Calculated properties

## platinum vanadium selenide PtV2Se6 (No. 12), NM calculation
HSE06+D3(BJ) results
calculated band gap: 0.00 eV

## tungsten gallium carbide W3GaC2 (No. 194), pressure: 8 GPa
DFT-PBEsol results
average DOS within approximately ±0.4 eV of the Fermi level: 0.585 states/eV per atom

## intermetallic TaW7 (No. 139)
RPA@r2SCAN results
remark: doubtful: it includes the strain energy of another functional's geometry
E_f: -0.06 eV atom⁻¹

## PSO (I4/mmm)
DFT-PBEsol results
cell volume per atom: 13.1 Å^3/atom

## magnesium zinc tin oxide MgZnSnO4 (No. 8)
DFT-HSE06 results
calculated band gap: 3.61 eV

## Pt8AgAu (P2/m)
SevenNet-0 (machine-learned potential) results
E_f: 0.01 eV atom⁻¹

## cesium potassium calcium phosphide CsKCa2P2 (No. 99)
TPSS results
onset of the high-absorption region (α ≥ 10/μm): 2.368 eV
R(589 nm): 27.06 %
index of refraction at 589 nm: 3.163
589 nm extinction coefficient: 0.122
index of refraction at 193 nm: 1.163
193 nm extinction coefficient: 0.930

## intermetallic ZrSc2Pt3Cd3 (No. 38)
DFT-r2SCAN results
average DOS within approximately ±0.2 eV of the Fermi level: 0.747 states/eV per atom

## intermetallic NiCu2Sn4 (No. 166)
DFT-PBEsol results
E_f: -0.10 eV atom⁻¹

## Ag2AlSbTe4 (No. 5)
DFT-PBEsol results
remark: doubtful: it relaxed to a cell whose proportions differ from the given one's by over 8%
E_f: -0.08 eV atom⁻¹

## WMoRuCo3 (R3m)
DFT-r2SCAN results
average DOS within approximately ±0.2 eV of the Fermi level: 0.859 states/eV per atom
spin polarisation in the vicinity of the Fermi level: -21.21 %
highest spin magnetic moment among all atomic sites: 1.676 μB

## cadmium selenide CdSe (No. 194), C2/m starting geometry
rev-vdW-DF2 results
cell volume per atom: 27.7 Å^3/atom
observed: CdSe (P63mc): volume 28.05 Å³/atom (diffraction)

## InBiS2 (R-3m), +2.4% biaxial strain in the (0001) plane, other dimensions held
DFT-PBEsol results
average DOS within approximately ±0.2 eV of the Fermi level: 0.150 states/eV per atom
average v_F: 10.71 10⁵ m/s
ΔE vs. the undeformed cell: 10.02 meV/atom
average in-plane normal stress (+ tensile, − compressive): 2.751 GPa

## intermetallic Cr2Mn3Al (No. 123), pressure: 7.5 GPa
DFT-r2SCAN results
volumetric strain: -2.759 %

## calcium bismuth oxide Ca3BiO6 (No. 148)
SevenNet-l3i5 (machine-learned potential) results
bulk modulus: 82 GPa

## AsCu3Se3 (No. 161)
DFT-PBEsol results
E_f: -0.07 eV atom⁻¹
observed: AsCu3Se3 (phase not stated): formation enthalpy -151.5 kJ/mol (298 K, EMF)

## hafnium cobalt nickel germanide Hf4CoNi3Ge4 (No. 121), +1% equibiaxial strain in (001)
DFT-r2SCAN results
average DOS within approximately ±0.4 eV of the Fermi level: 0.600 states/eV per atom
ΔE vs. the undeformed cell: 2.345 meV/atom
average in-plane normal stress (+ tensile, − compressive): 2.561 GPa

## lithium yttrium scandium sulfide Li2YScS4 (No. 10)
SevenNet-0 (machine-learned potential) results
bulk modulus: 50 GPa

## mercury gallium chloride HgGaCl4 (No. 2), pressure: 2 GPa
rev-vdW-DF2 results
cell volume per atom: 24.4 Å^3/atom

## infinite-layer CuO2Sr, pressure: 4 GPa
SevenNet-l3i5 (machine-learned potential) results
cell volume per atom: 13.1 Å^3/atom

## intermetallic Fe2CoPt (No. 187)
EAM (force field) results
remark: without LO-TO splitting
maximum zone-center phonon frequency (no LO-TO splitting): 280 1/cm

## GeSbSe (No. 12)
B3PW91 results
calculated smallest direct gap: 1.564 eV

## platinum nickel germanide Pt2Ni3Ge4 (No. 156)
DFT-HSE06 results
cell volume per atom: 14.6 Å^3/atom

## B4MgSi (No. 65)
MACE-MPA-0 (machine-learned potential) results
cell volume per atom: 8.9 Å^3/atom

## intermetallic Co3Pt4Cu5 (No. 156), -0.75% strain applied along the [11-20] axis
DFT-r2SCAN results
net magnetic moment μ: 0.51 μB/atom

## Co5PdAl6 (Cmmm), +1% uniaxial strain along [010]
PBEsol+DMFT results
maximum dynamically screened moment of a d shell in the paramagnetic state: 0.294 μB
highest instantaneous on-site magnetic moment of the d electrons: 1.343 μB
mass enhancement m*/m: 1.524

## intermetallic Ta7Mo (No. 139), +1.5% equibiaxial strain in (001), other strain components zero
DFT-r2SCAN results
average nearest-neighbor distance: 2.858 Å
smallest first-neighbour distance of tantalum: 2.852 Å
longest center-to-vertex distance in the Ta coordination polyhedron: 3.362 Å

## As4BiSb3Se4 (No. 8)
rev-vdW-DF2 results
cell volume per atom: 27.2 Å^3/atom

## PoZn (No. 186), +1% equibiaxial strain in (0001)
DFT-r2SCAN results
strain perpendicular to the (0001) plane: -0.530 %

## intermetallic EuAgAl3 (No. 107)
DFT-HSE06 results
net magnetic moment μ: 1.42 μB/atom

## intermetallic Cr2ZnGa (No. 139)
DFT-PBEsol results
remark: doubtful
polycrystalline longitudinal sound velocity: 4.548 km/s
S-wave velocity of the polycrystalline material: 2.344 km/s
Debye temperature from elastic wave velocities: 332.5 K

## aluminum indium phosphide AlIn5P6 (No. 157)
B1WC results
calculated band gap: 1.85 eV